Simulation summary

Task: estimate the HLE17 result for InCrO3 (Pnma, orthorhombic) (remark: not the ground state).
Answer: largest spin moment on one atom 2.999 μB
In the lab, InCrO3 (Pnma) shows an ordered moment of 2.5 μB (for Cr, at 1.5 K, by neutron diffraction, on a polycrystal).